formula  symmetry  case  observed  theory  remark  result
CoV  Pm-3m, No. 221  +3% uniaxial strain parallel to [111]  -  r²SCAN  -  volume 12.2 Å³ per atom
Mg2Pb3S3Se2  Imm2, No. 44  -  -  GGA-PBEsol  -  hole mass (harmonic mean over directions) 0.243 m_e
Ba2O9PbZr3  C2, No. 5  -  -  ωB97X  -  theoretical smallest direct gap 10.29 eV
AgGa2Zn  Cmcm, No. 63  -  -  PET-MAD-S 1.6 (machine-learned potential)  without LO-TO splitting  highest zone-center phonon 224 cm⁻¹
CdHgZn8Se6Te4  C2  -  -  r²SCANh  -  theoretical smallest direct gap 1.512 eV
Y6Ir4AgAu  I4/mmm  -  -  r²SCAN  -  formation energy -0.82 eV per atom
Pt7Zr  Fm-3m, No. 225  -  -  r²SCAN  -  volume 15.8 Å³ per atom
Ag2BaSn3  P6/mmm, No. 191  -  -  GGA-PBEsol  -  lowest optical phonon at the zone centre (negative if imaginary) 33.04 cm⁻¹
Al4Pt2Ti  R-3m, No. 166  -1.5% biaxial strain parallel to (11-20)  -  r²SCAN  -  magnetic moment 0.13 μB per atom
RhRu7  Fm-3m, No. 225  -  -  r²SCAN  -  density 12.41 g/cm³; mean distance to the nearest neighbour 2.677 Å; lattice constant a 7.570 Å; mean distance from the Ru site to its 12 nearest neighbours 2.677 Å
Co3Cr  Pmmm, No. 47  -  -  GGA-PBEsol  -  density 9.275 g/cm³; mean distance to the nearest neighbour 2.425 Å; lattice constant a 2.430 Å; lattice constant b 3.450 Å; lattice constant c 4.885 Å; mean distance from the Co site to its 12 nearest neighbours 2.436 Å
As2BiNi2Sb  P21, No. 4  -  -  HSE  -  density of states within about 0.4 eV of the Fermi level 0.265 states/eV per atom
Hg2MgTe4Zn  P-4m2, No. 115  -1% uniaxial strain parallel to [001]  -  r²SCAN  -  volume 33.1 Å³ per atom
CeGe2MnNi  I-4m2, No. 119  -  -  MACE-MPA-0 (machine-learned potential)  -  shear modulus (Hill average) 51.56 GPa; Young's modulus (Hill average) 128.6 GPa; elastic constant C11 147.1 GPa; elastic constant C12 44.70 GPa; elastic constant C13 64.36 GPa; elastic constant C33 121.6 GPa
HfMo3N4  C2/m, No. 12  -3% uniaxial strain parallel to [001]  -  r²SCAN  -  lattice constant a 12.41 Å; lattice constant b 2.960 Å; lattice constant c 4.856 Å; density 10.53 g/cm³; mean distance to the nearest neighbour 2.166 Å; shortest distance from Hf to its first shell of neighbours 2.210 Å
TiWMn  I4mm  -  -  HSE  -  density of states within about 0.2 eV of the Fermi level 0.274 states/eV per atom; mean Fermi velocity 7.216 10⁵ m/s
Mg2Rh4Si3SnY2  C2/m, No. 12  -  -  HISS  -  density of states within about 0.4 eV of the Fermi level 0.336 states/eV per atom
HfZn3Zr2  I4/mmm, No. 139  I4/mmm site ordering, fraction of unlike pairs = 67%  -  optPBE-vdW  doubtful: it includes the strain energy of another functional's geometry  energy relative to the P4/mmm order 0.850 meV/atom
NaCl-type NNp  -  -  ordered moment 1.4 μB (polycrystal, for Np)  DFT-LDA  -  elastic constant C12 119.8 GPa; elastic constant C44 55.74 GPa; largest spin moment on one atom 2.174 μB; Poisson's ratio (Hill average) 0.331; longitudinal speed of sound in a polycrystal 4.666 km/s; transverse speed of sound in a polycrystal 2.347 km/s
SnPt3Te8  P2/m  -  -  DFT-LDA  doubtful: it includes the strain energy of another functional's geometry  energy relative to the P-3m1 order 8.149 meV/atom
RbMnSb  P4/nmm  on the lattice of RbMnBi  unstrained RbMnSb (P4/nmm): ordered moment 4.22 μB (powder, for Mn, 9.9 K, neutron diffraction)  HSE  -  theoretical smallest direct gap 1.617 eV; largest spin moment on one atom 4.379 μB
Cu6GaSb  Pmm2, No. 25  external pressure of 5 GPa  -  DFT-LDA  -  volume 12.5 Å³ per atom
MoN5Zr4  R-3m, No. 166  -  -  GGA-PBEsol  -  formation energy -1.63 eV per atom
MgLa3N  Pmmm  -  -  r²SCAN+SOC  -  density of states within about 0.2 eV of the Fermi level 0.974 states/eV per atom
SnTe3  P4/mmm, No. 123  -  -  MACE-MPA-0 (machine-learned potential)  -  bulk modulus 37 GPa
GeIn2S4Sn  P2/m, No. 10  -  -  HSE  doubtful: it includes the strain energy of another functional's geometry  formation energy -0.28 eV per atom
C4H10N2O4  P212121, No. 19  external pressure of 8 GPa  -  PET-MAD-S 1.6+D3(BJ) (machine-learned potential)  -  lowest optical phonon at the zone centre (negative if imaginary) 67.47 cm⁻¹
ferroelectric LiNbO3  -  +2.25% [0001]/[11-20] shear strain  unstrained LiNbO3 (R3c): smallest direct gap 3.9 eV (single crystal, 298 K, direct transition)  HSE  -  theoretical smallest direct gap 5.057 eV; energy relative to the unstrained cell 0.960 meV/atom; shear stress 1.337 GPa
Se3Sn4Ta4Te  I4mm, No. 107  -  -  HSE06+D3(BJ)  -  volume 21.4 Å³ per atom
Mn5Si3  P63/mcm, No. 193  -  band gap 0 eV (metallic, no gap)  GGA-PBEsol  -  theoretical band gap 0.00 eV
Pt6SiSr2  C2/m, No. 12  -  -  r²SCAN  -  density of states within about 0.2 eV of the Fermi level 0.310 states/eV per atom
LaZr  Pm-3m  on the lattice of LaIn  -  HSE  -  theoretical band gap 0.00 eV